Calculations on SrBa$_2$O$_3$ in P-3m1 (at 4 GPa) with rigid-ion Morse (force field) yield a volume per atom of 18.4 A^3/atom.
With rSCAN, we obtain for ordered Ti$_{0.5}$Hf$_{0.5}$GeSi in C2 (constrained to the TiTaGe$_2$Si$_2$ lattice) an electronic density of states near the Fermi level (within about 0.2 eV) of 0.312 states/eV per atom.
With SevenNet-l3i5 (machine-learned potential), we obtain for L10 PtZn in P4/mmm (+0.5% biaxial strain in the (001) plane) a volume per atom of 14.7 A^3/atom. In experiments on unstrained PtZn (P4/mmm), the volume is 14.40 Å³/atom (diffraction).
With DFT-LDA, we obtain for KTlTeI6 in P42/mmc (at 3 GPa) a volume per atom of 34.6 A^3/atom.
Calculations on MoZrSe$_5$ in I4mm with DFT (PBE) yield a volume per atom of 41.8 A^3/atom.
Calculations on bcc tantalum with WC yield a volume per atom of 17.8 A^3/atom. In the lab, it shows a volume of 18.01 Å³/atom (diffraction).
Calculations on W2CrO9 in Cmmm with DFT (PBE) yield a volume per atom of 14.6 A^3/atom.
With MACE-MPA-0 (machine-learned potential), we obtain for barium manganite (BaMnO$_3$) in P6$_3$mc (remark: not the ground state) a total-energy difference E − E_P63cm of 4.970 meV per atom.
Calculations on AlTi$_6$SiC$_4$ in P-6m2 with r2SCAN meta-GGA (remark: doubtful: it includes the strain energy of another functional's geometry) yield a formation energy of -0.95 eV atom⁻¹.
Calculations on zinc blende gallium arsenide in F-43m with DFT (PBEsol) yield a calculated lowest direct band-gap energy E$_{dir}$ of 0.410 eV. As measured, it has a band gap of 1.5 eV (300 K).
With PET-OMat-S (machine-learned potential), we obtain for aluminum tantalate (AlTaO$_4$) in I4$_1$md (biaxially strained by +3% in the (001) plane) a volume per atom of 11.0 A^3/atom. Experiment gives unstrained AlTaO4 (C2/m) a volume of 11.73 Å³/atom (diffraction).
Calculations on WSSe in P3m1 (biaxially strained by +0.8% in the (0001) plane) with PBE+D3(BJ) yield a direction-averaged hole mass m$_h$ (harmonic mean) of 0.780 m_e, an E$_{strained}$ − E$_{unstrained}$ of 1.785 meV per atom and a mean in-plane stress σ$_∥$ (positive = tensile) of 2.077 GPa.
Calculations on Al$_4$NbTi in Amm2 with MACE-MPA-0 (machine-learned potential) yield a formation energy of -0.40 eV atom⁻¹.
With PET-MAD-S 1.6 (machine-learned potential), we obtain for cubic STO (at 12 GPa) a volume per atom of 11.2 A^3/atom. In the lab, SrTiO3 (Pm-3m) at ambient pressure shows a volume of 11.91 Å³/atom (diffraction).
With DFT (PBE), we obtain for NiPtCo$_3$Fe$_5$ in Amm2 (remark: doubtful: it includes the strain energy of another functional's geometry) a formation energy of -0.02 eV atom⁻¹.
Calculations on AuLa$_4$LiO$_8$ in Cmmm (+1.5% uniaxial deformation along [001]) with DFT (PBE) yield a calculated bandgap energy of 1.76 eV.
Calculations on AlB2-type niobium diboride in P6/mmm (biaxially strained by +2.4% in the (0001) plane) with PET-OMAD-S (machine-learned potential) yield an E$_{strained}$ − E$_{unstrained}$ of 16.34 meV per atom and a mean in-plane stress σ$_∥$ (positive = tensile) of 10.91 GPa.
With TPSS, we obtain for ordered Hf$_{0.75}$Zr$_{0.25}$O$_2$ in I-42m (remark: doubtful: it includes the strain energy of another functional's geometry) a formation energy of -3.55 eV atom⁻¹.
Calculations on Cd$_2$MgSSe$_2$ in Imm2 with DFT (PBE) yield a conduction-band effective mass of 0.13 m_e.
Calculations on CuZnO2 in P4/nmm with SCAN yield an electronic density of states near the Fermi level (within about 0.4 eV) of 0.281 states/eV per atom.
With LDA (VWN), we obtain for MgSnO$_2$ in P4mm (at 4 GPa) a calculated lowest direct band-gap energy E$_{dir}$ of 1.616 eV.
Calculations on ScAgCs$_2$Cl$_6$ in P4/mmm with SevenNet-0 (machine-learned potential) (remark: without LO-TO splitting) yield a highest-frequency Γ mode without LO–TO splitting of 310 1/cm.
Calculations on ordered AsSbSe$_{0.5}$Te$_{2.5}$ in Pm with TPSS yield a direction-averaged hole mass m$_h$ (harmonic mean) of 0.115 m_e.
With PET-OMAD-S+D3(BJ) (machine-learned potential), we obtain for ordered Ge$_{0.5}$Si$_{0.5}$O$_2$ in Cmmm (+1.2% uniaxial deformation along [001]) a volume per atom of 8.5 A^3/atom.
Calculations on Pb2HfZrO6 in P4/mmm (on the lattice of Pb2HfTiO6) with DFT (PBE) yield a calculated bandgap energy of 2.34 eV.
With DFT (PBEsol), we obtain for ferroelectric sodium nitrite (-0.8% uniaxial deformation along [001]) a static dielectric constant of 5.0. Experiment gives unstrained NaNO2 (Imm2) a static permittivity of 8 (single crystal, 300 K, largest value).
With LDA (VWN), we obtain for α-tin (remark: doubtful) an electronic density of states near the Fermi level (within about 0.2 eV) of 0.103 states/eV per atom.
Calculations on SrSnTi2O6 in P4/mmm with MACE-MPA-0 (machine-learned potential) yield a volume per atom of 12.3 A^3/atom.
Calculations on Ag$_3$Cl$_2$Br in P-6m2 with PBE+D3(BJ) (remark: doubtful) yield a direction-averaged hole mass m$_h$ (harmonic mean) of 1.334 m_e.
With PET-OMat-S (machine-learned potential), we obtain for MgHg5Se3Te3 in P3m1 a shear modulus (VRH average) of 12.85 GPa, a VRH Young's modulus of 34.48 GPa, a c$_{11}$ of 55.48 GPa, a c$_{12}$ of 30.44 GPa, a c$_{13}$ of 23.77 GPa and a c$_{33}$ of 59.94 GPa.
Calculations on TiMnSrSe$_4$ in Imma (biaxially strained by +3% in the (001) plane) with DFT (PBEsol) yield an electronic density of states near the Fermi level (within about 0.4 eV) of 0.290 states/eV per atom, a degree of spin polarisation around E$_F$ of 56.09 %, a maximum atom-resolved spin moment of 4.096 Bohr magnetons, an E$_{strained}$ − E$_{unstrained}$ of 9.580 meV per atom and a mean in-plane stress σ$_∥$ (positive = tensile) of 2.012 GPa.
Calculations on Si4N4SO in Cm with SevenNet-0+D3(BJ) (machine-learned potential) yield a volume per atom of 12.4 A^3/atom.